DFT results

formula & symmetry & case & functional & remark & result & experimental value \\
\hline
PtCoFe & Imm2 & +1% uniaxial strain along [010] & PBEsol & - & lattice parameter a 2.624 Å; unit-cell parameter b 3.603 Å; cell parameter along the c axis 7.900 Å; crystallographic density Dx 13.78 g/cm^3; average nearest-neighbor distance ⟨dNN⟩ 2.559 Å; shortest Pt nearest-neighbour distance 2.584 Å & - \\
ordered Hf0.5Ti0.5RuO4 & P2/m & - & PET-MAD-S 1.6 (machine-learned potential) & - & minimum optical phonon frequency ω_min at the Γ point (imaginary modes negative) -142.0 cm^-1 & - \\
Zr2LaKO6 & Amm2 & - & SevenNet-l3i5 (machine-learned potential) & - & minimum optical phonon frequency ω_min at the Γ point (imaginary modes negative) -34.96 cm^-1 & - \\
RuTiBa2O6 & P4/mmm & - & SevenNet-0 (machine-learned potential) & - & elastic modulus C44 82.18 GPa; Hill-averaged Poisson ratio 0.285; polycrystalline longitudinal sound velocity 6.176 km s⁻¹; S-wave velocity of the polycrystalline material 3.384 km s⁻¹; ΘD (elastic) 474.8 K & - \\
BiSr & Cmcm & at 6 GPa & revPBE & - & calculated band-gap energy 0.00 eV & - \\
NiCoFe2 & P4/mmm & +0.5% biaxial strain in the (001) plane & PBEsol & - & electronic DOS in a window of about ±0.2 eV centered on the Fermi energy 1.158 states/eV per atom; mean magnitude of the group velocity on the Fermi surface 2.822 10⁵ m/s; spin polarization ratio near the Fermi energy 4.20 %; maximum site-projected spin moment 2.287 Bohr magnetons & - \\
rutile tin dioxide & P42/mnm & +3% biaxial strain in the (001) plane & GW (G0W0@PBE) & - & calculated minimum direct band gap 2.149 eV & unstrained SnO2 (P42/mnm): band gap = 3.6 eV (300 K, optical) \\
Y3Ge6N11 & P4bm & +0.5% biaxial strain in the (001) plane & PET-OMAD-S+D3(BJ) (machine-learned potential) & - & cell volume per atom 12.9 A^3/atom & - \\
AgInO & C2/m & - & SevenNet-0 (machine-learned potential) & without LO-TO splitting & highest Γ-point phonon frequency 487 cm^-1 & - \\
ordered Ge0.125Si0.875 & Cm & at 2 GPa & PET-MAD-S 1.6 (machine-learned potential) & - & minimum optical phonon frequency ω_min at the Γ point (imaginary modes negative) 100.4 cm^-1 & - \\
ordered Mg0.5Zn0.5O & Cm & - & rigid-ion Morse (force field) & - & E_rel (reference: Cm ordering, 56% unlike pairs) 0.913 meV atom⁻¹ & - \\
CoNiGeSi & Pmn21 & - & vdW-DF2 & doubtful: it includes the strain energy of another functional's geometry & ΔHf 0.04 eV atom⁻¹ & - \\